Computed values

With r²SCAN, we obtain for Cu2Ag2Al (I4/mmm) a D_calc of 8.557 g/cm3, a nearest-neighbor distance averaged over all atoms of 2.591 Å, a unit-cell edge length a of 2.942 Å, a unit-cell parameter c of 16.59 Å and an average distance from the Cu site to its 13 nearest neighbors of 2.729 Å.
Calculations on BaIn2 (Imma) (biaxially strained by +1.5% in the (001) plane, cell otherwise fixed) with LDA yield a D(E) averaged from about 0.2 eV below to about 0.2 eV above EF of 0.235 states/eV per atom.
Calculations on VGeAs (I4mm) with PET-OMat-S (machine-learned potential) yield a formation enthalpy of -0.18 eV/atom.
In experiments on SrCu4As2 (R-3m), the volume is 17.08 Å³/atom (diffraction). With PET-OMat-S (machine-learned potential), we obtain for SrCu4As2 (R-3m) a volume of 17.2 Å³ per atom.
Calculations on Ca2HgF6 (Immm) (-1.2% biaxial strain in the (001) plane) with PBEsol yield a lowest Γ-point phonon frequency excluding acoustic modes (imaginary reported as negative) of 97.70 cm-1, an average high-frequency dielectric constant of 2.732 and a n∞ (orientational average) of 1.653.
Calculations on ZrMoN (P4/nmm) (under uniaxial strain of +1% in the [110] direction, other dimensions fixed) with TM yield a D(E) averaged from about 0.2 eV below to about 0.2 eV above EF of 0.428 states/eV per atom.
With PBEsol, we obtain for CaB2C2 (I4/mcm) a formation enthalpy of -0.36 eV/atom.
Calculations on MgCN2 (Pnma) (under an applied pressure of 1.5 GPa) with DD-RSH-CAM yield a computed E_gap of 7.20 eV.
With r²SCAN, we obtain for Al5P2As3 (I-4m2) (remark: doubtful) an electron band mass of 0.33 mₑ.
With PET-OMat-S (machine-learned potential), we obtain for CsBeBrCl2 (Cc) (uniaxial [100] strain of -2.4%) (remark: doubtful: it relaxed to a cell whose proportions differ from the given one's by over 8%) a volume of 34.1 Å³ per atom.
Calculations on RbK2I3 (P-3m1) with vdW-DF2 yield an electron band mass of 0.32 mₑ.
With r2SCAN+SOC, we obtain for Fe3Al2Ge (P-3m1) (with the lattice vectors of Fe3Al2Si) a magnetic moment of 0.17 Bohr magnetons per atom.
Calculations on Ba3SrGe2Se8 (Pm) with r2SCAN+D3(BJ)-ATM (remark: doubtful: it includes the strain energy of another functional's geometry) yield a formation enthalpy of -1.59 eV/atom.
Calculations on Mn2InAl (P4/mmm) with PET-OMat-S (machine-learned potential) yield a Voigt–Reuss–Hill shear modulus of 65.20 GPa, a VRH-averaged elastic modulus E of 158.6 GPa, an elastic stiffness coefficient c11 of 216.5 GPa, an elastic stiffness coefficient c12 of 37.38 GPa, an elastic stiffness coefficient c13 of 56.47 GPa and an elastic stiffness coefficient c33 of 124.3 GPa.
With r²SCAN, we obtain for Hg4ZnSe2Te3 (R3m) (-3% biaxial strain in the (11-20) plane) an energy relative to the unstrained structure of 12.26 meV atom⁻¹ and a mean in-plane stress σ∥ (positive = tensile) of -2.079 GPa.
With r²SCAN, we obtain for YPtAuAg (I-4m2) (under uniaxial strain of +1% in the [001] direction, other dimensions fixed) a lowest Γ-point phonon frequency excluding acoustic modes (imaginary reported as negative) of 84.44 cm-1.
With PBEsol, we obtain for LuScAsTe (R3m) a ρ(300 K) of 32.7 μΩ-cm.
Calculations on Zn2SeTe (P-4m2) (uniaxial [001] strain of +1%) with PBEsol yield an energy relative to the unstrained structure of 0.227 meV atom⁻¹ and an axial stress under uniaxial loading (tensile positive) of 0.455 GPa.
Calculations on VNbWC3 (I4mm) (under uniaxial strain of +1.5% in the [100] direction, other dimensions fixed) with HSE06 yield a D(E) averaged from about 0.2 eV below to about 0.2 eV above EF of 0.356 states/eV per atom, an energy relative to the unstrained structure of 4.676 meV atom⁻¹ and an axial stress under uniaxial loading (tensile positive) of 9.553 GPa.
With r2SCAN+rVV10, we obtain for Al4N3As (R-3m) a volume of 10.7 Å³ per atom.
Calculations on Na4GaICl4 (C2/m) with DD-r2SCANH yield a computed E_gap of 6.09 eV.
Calculations on LaYMo2N6 (Pm) (under uniaxial strain of +2.4% in the [001] direction, other dimensions fixed) with r²SCAN yield a nearest-neighbor distance averaged over all atoms of 1.969 Å, a shortest bond length from Y to its first coordination sphere of 2.371 Å and a largest Y–ligand distance in the first coordination shell of 2.464 Å.
With PBEsol, we obtain for Cu2AgAl3S6 (C2) a formation enthalpy of -0.79 eV/atom.
With r²SCAN, we obtain for Ag2GeS3 (Cc) ((010) in-plane biaxial strain of +1%) an energy relative to the unstrained structure of 1.023 meV atom⁻¹ and a mean in-plane stress σ∥ (positive = tensile) of 0.736 GPa.
Calculations on BaCuInSi2 (I-4m2) with PET-OMat-S (machine-learned potential) yield a formation enthalpy of -0.19 eV/atom.
Calculations on LaScO3 (R-3) with WC yield a formation enthalpy of -3.58 eV/atom.
Calculations on GeSb2Se4 (R-3m) (uniaxial [0001] strain of -1.5%) with r2SCAN+rVV10 yield an average lateral strain of 0.285 %.
With PBEsol, we obtain for AgTaO3 (C2/m) (remark: without LO-TO splitting) a highest phonon wavenumber at q = 0 (without LO–TO splitting) of 913 cm-1.
With PBEsol, we obtain for VIr2Rh (P4/mmm) (biaxially strained by +2% in the (110) plane, cell otherwise fixed) a D(E) averaged from about 0.2 eV below to about 0.2 eV above EF of 0.575 states/eV per atom, a Fermi-surface average of vF of 4.643 10⁵ m/s, an energy relative to the unstrained structure of 26.09 meV atom⁻¹ and a mean in-plane stress σ∥ (positive = tensile) of 14.62 GPa.
With r²SCAN, we obtain for AlRhPdZn (F-43m) a formation enthalpy of -0.80 eV/atom.
Calculations on CoPt3Ni4 (P4/mmm) with MACE-MPA-0 (machine-learned potential) yield a Voigt–Reuss–Hill shear modulus of 86.77 GPa, a VRH-averaged elastic modulus E of 230.0 GPa, an elastic stiffness coefficient c11 of 371.6 GPa, an elastic stiffness coefficient c12 of 125.5 GPa, an elastic stiffness coefficient c13 of 181.8 GPa and an elastic stiffness coefficient c33 of 263.9 GPa.
With rev-vdW-DF2, we obtain for Ta3CN2 (Amm2) a computed E_gap of 0.00 eV.